{"formula": "Sr2InTaO6", "sg": "Fm-3m", "measured": "a = 8.212 Å (diffraction)", "xc": "DFT (PBEsol)", "crystal density [g/cm³]": 6.926, "mean nearest-neighbour distance [Å]": 2.168, "lattice constant a [Å]": 8.162, "average distance from the Ta site to its 6 nearest neighbors [Å]": 1.971}
{"formula": "K2ClBr", "sg": "R-3m", "case": "-3% biaxial strain in the (0001) plane", "xc": "MACE-MPA-0+D3(BJ) (machine-learned potential)", "remark": "without LO-TO splitting", "maximum zone-center phonon frequency (no LO-TO splitting) [cm-1]": 159}
{"formula": "Ca2WMoO8", "sg": "C2", "case": "ε = -3.6% along [010], all other strain components zero", "xc": "optB88-vdW", "remark": "doubtful", "me* [m_e]": 6.02}
{"formula": "AuAg2CuIn", "sg": "R3m", "case": "under 6 GPa pressure", "xc": "PET-MAD-S 1.6 (machine-learned potential)", "mean atomic volume [Å^3/atom]": 16.5}
{"formula": "Heusler MnPd2Ge", "sg": "Fm-3m", "xc": "DFT (PBEsol)", "density of states within about 0.2 eV of the Fermi energy [states/eV per atom]": 0.498, "avg. Fermi velocity vF [10⁵ m/s]": 5.604, "spin polarisation near the Fermi level [%]": -10.99, "maximum spin magnetic moment on a single atom [μ_B]": 3.768}
{"formula": "W2S3Te", "sg": "P3m1", "xc": "rev-vdW-DF2", "calculated minimum direct band gap [eV]": 1.020}
{"formula": "In4AlP5", "sg": "R3m", "case": "uniaxial strain ∥ [0001]: +2%", "xc": "r2SCAN+rVV10", "direction-averaged hole mass mh (harmonic mean) [m_e]": 0.219}
{"formula": "BaSrHfPbO6", "sg": "Pmm2", "xc": "DFT-LDA", "remark": "doubtful: it includes the strain energy of another functional's geometry", "formation energy [eV/atom]": -2.84}
{"formula": "La2NiSiO6", "sg": "P4/mmm", "case": "at 6 GPa", "xc": "DFT (PBEsol)", "remark": "not the ground state", "density of states within about 0.2 eV of the Fermi energy [states/eV per atom]": 0.149, "spin polarisation near the Fermi level [%]": -57.78, "maximum spin magnetic moment on a single atom [μ_B]": 0.408}
{"formula": "CdInAlO4", "sg": "Imma", "xc": "SevenNet-l3i5 (machine-learned potential)", "polycrystalline shear modulus in the Voigt-Reuss-Hill approximation [GPa]": 56.07, "modulus of elasticity (Hill average) [GPa]": 149.2}
{"formula": "VFeSb", "sg": "F-43m", "case": "on the lattice of NbFeSb", "xc": "SevenNet-l3i5 (machine-learned potential)", "remark": "without LO-TO splitting", "maximum zone-center phonon frequency (no LO-TO splitting) [cm-1]": 208}
{"formula": "NaLuO2", "sg": "I41/amd", "case": "+0.75% biaxial strain in the (001) plane", "xc": "DFT (PBE)", "lattice constant a [Å]": 4.566, "lattice parameter c [Å]": 9.980, "crystal density [g/cm³]": 7.342, "mean nearest-neighbour distance [Å]": 2.237, "d_min(Lu–first shell) [Å]": 2.216, "d_max from Lu to its first coordination shell [Å]": 2.300}
{"formula": "BaSrCu2O4", "sg": "Amm2", "xc": "DFT (PBEsol)", "remark": "doubtful: it includes the strain energy of another functional's geometry", "formation energy [eV/atom]": -1.68}
{"formula": "CdCoO2", "sg": "Pmc21", "case": "ferromagnetic configuration", "xc": "DFT (PBEsol)", "remark": "doubtful", "b [Å]": 5.775}
{"formula": "PbTiO3", "sg": "R3m", "case": "uniaxial strain ∥ [0001]: -2%", "measured": "unstrained PbTiO3 (P4mm): volume 12.62 Å³/atom (298 K, diffraction)", "xc": "MACE-MPA-0 (machine-learned potential)", "mean atomic volume [Å^3/atom]": 12.8}
{"formula": "Ni2PBr", "sg": "P-4m2", "xc": "DFT (PBEsol)", "lowest optical-branch frequency at the BZ center (negative for an imaginary mode) [cm-1]": 104.2}
{"formula": "ZrNbSi4", "sg": "Amm2", "xc": "SevenNet-0 (machine-learned potential)", "lowest optical-branch frequency at the BZ center (negative for an imaginary mode) [cm-1]": 101.4}
{"formula": "NbP", "sg": "P-6m2", "xc": "DFT (PBEsol)", "mean atomic volume [Å^3/atom]": 15.6}
{"formula": "In2O3", "sg": "Pbcn", "case": "applied [010]–[100] shear of +2.25%", "xc": "MACE-MPA-0 (machine-learned potential)", "E_strain [meV/atom]": 1.436, "τ [GPa]": 1.596}
{"formula": "4H-Ag", "case": "starting from the P63/mmc structure", "measured": "volume 18.04 Å³/atom (diffraction)", "xc": "SCAN", "mean atomic volume [Å^3/atom]": 17.0}
{"formula": "YScInN3", "sg": "P3m1", "case": "+3.6% shear strain between [11-20] and [0001]", "xc": "DFT (r2SCAN)", "remark": "doubtful", "me* [m_e]": 0.50}
{"formula": "Mo2SeTe3", "sg": "P3m1", "case": "-1.5% (0001) biaxial strain", "xc": "PBE+D3(BJ)", "lattice constant a [Å]": 3.388, "lattice parameter c [Å]": 13.54, "crystal density [g/cm³]": 8.066, "mean nearest-neighbour distance [Å]": 2.648, "d_min(Te–first shell) [Å]": 2.698, "d_max from Te to its first coordination shell [Å]": 2.710}
{"formula": "GeSi3", "sg": "P-4m2", "case": "+3% biaxial strain in the (100) plane, other dimensions held", "xc": "MACE-MPA-0 (machine-learned potential)", "lowest optical-branch frequency at the BZ center (negative for an imaginary mode) [cm-1]": 140.4}
{"formula": "sphalerite-type CdTe", "case": "uniaxial strain ∥ [111]: -1%", "measured": "unstrained CdTe (F-43m): band gap 1.5 eV (bulk)", "xc": "GW (G₀W₀@PBE)", "calculated energy band gap [eV]": 1.43}